Calculated properties

## rhombohedral RuCo₃Si₈ [R-3m], pressurized to 2 GPa
DFT-r2SCAN results
density of states within about 0.4 eV of the Fermi energy: 0.316 states/eV per atom

## hexagonal CaAgAs [P6₃/mmc]
DFT-PBEsol results
V/N: 22 Å³/atom
measured: CaAgAs (P-62m): volume 21.32 Å³/atom (diffraction)

## cubic TlBiO₃ [Pm-3m]
DFT-r2SCAN results
incompressibility: 119 GPa

## tetragonal Sr₆SiN₂S [P4/mmm]
DFT-PBEsol results
min. optical phonon freq. at Γ (imag. as negative): -76.84 cm-1